First-principles data

rigid-ion Morse (force field) run on LiNbO3-type magnesium metasilicate (remark: without LO-TO splitting) finished: top zone-centre optical mode = 950 1/cm; vs experimental value: MgSiO3 (R-3): highest zone-centre phonon = 802 cm⁻¹ (powder, 293 K, Raman spectroscopy)
PET-OMAD-S (machine-learned potential) run on Hf₂ZrCN₂ (Imm2) (remark: without LO-TO splitting) finished: top zone-centre optical mode = 621 1/cm
DFT (PBE) run on TaNb₃AsP₃ (Cm) (remark: without LO-TO splitting) finished: top zone-centre optical mode = 388 1/cm
SevenNet-0 (machine-learned potential) run on Ni₃In₂Bi₂ (C2/m) (remark: without LO-TO splitting) finished: top zone-centre optical mode = 194 1/cm
SevenNet-0 (machine-learned potential) run on NbMoCN (P3m1) (remark: without LO-TO splitting) finished: top zone-centre optical mode = 653 1/cm
PET-OMat-S (machine-learned potential) run on NaLiGa₈ (C2/m) (remark: without LO-TO splitting) finished: top zone-centre optical mode = 237 1/cm
PET-OMat-S (machine-learned potential) run on HfTiMo₂Si₄ (C2/m) (remark: without LO-TO splitting) finished: top zone-centre optical mode = 439 1/cm
MACE-MPA-0 (machine-learned potential) run on Pb₅S₄Se (R3̄m) (remark: without LO-TO splitting) finished: top zone-centre optical mode = 251 1/cm
DFT (PBE) run on Hf₂Zr₂N₃ (R3m) (remark: without LO-TO splitting) finished: top zone-centre optical mode = 536 1/cm
DFT (PBE) run on ScTaC2 (R-3m) (remark: without LO-TO splitting) finished: top zone-centre optical mode = 704 1/cm
WC run on KNa₂Cl₃ (Immm) (remark: without LO-TO splitting) finished: top zone-centre optical mode = 211 1/cm
SevenNet-0 (machine-learned potential) run on Cd₅SeTe₄ (R3m) (remark: without LO-TO splitting) finished: top zone-centre optical mode = 162 1/cm
DFT (PBEsol) run on In3Al2P2As3 (R3m) (remark: without LO-TO splitting) finished: top zone-centre optical mode = 434 1/cm
MACE-MPA-0 (machine-learned potential) run on MnNbC₂ (P6₃/mmc) (remark: without LO-TO splitting) finished: top zone-centre optical mode = 497 1/cm
DFT (PBE) run on β-tritin tetranitride (remark: without LO-TO splitting) finished: top zone-centre optical mode = 728 1/cm
DFT (PBE) run on ZrTiInN (P6̄m2) (remark: without LO-TO splitting) finished: top zone-centre optical mode = 515 1/cm
DFT (PBEsol) run on RuNi₂Si₆ (P3̄m1) (remark: without LO-TO splitting) finished: top zone-centre optical mode = 398 1/cm
DFT (PBE) run on MgPbSeTe (R3m) (remark: without LO-TO splitting) finished: top zone-centre optical mode = 193 1/cm
PET-MAD-S 1.6 (machine-learned potential) run on ScInN₂ (R3̄m) (remark: without LO-TO splitting) finished: top zone-centre optical mode = 607 1/cm
PET-OMat-S (machine-learned potential) run on NbW6 (C2/m) (remark: without LO-TO splitting) finished: top zone-centre optical mode = 243 1/cm
MACE-MPA-0 (machine-learned potential) run on W₂MoSi₆ (C222) (remark: without LO-TO splitting) finished: top zone-centre optical mode = 430 1/cm
rVV10 run on WMoO₆ (Pmn2₁) (remark: without LO-TO splitting) finished: top zone-centre optical mode = 1011 1/cm
DFT (PBEsol) run on In₄NP₂As (R3m) (remark: without LO-TO splitting) finished: top zone-centre optical mode = 498 1/cm
MACE-MPA-0 (machine-learned potential) run on CoPdGeSi (P4mm) (remark: without LO-TO splitting) finished: top zone-centre optical mode = 327 1/cm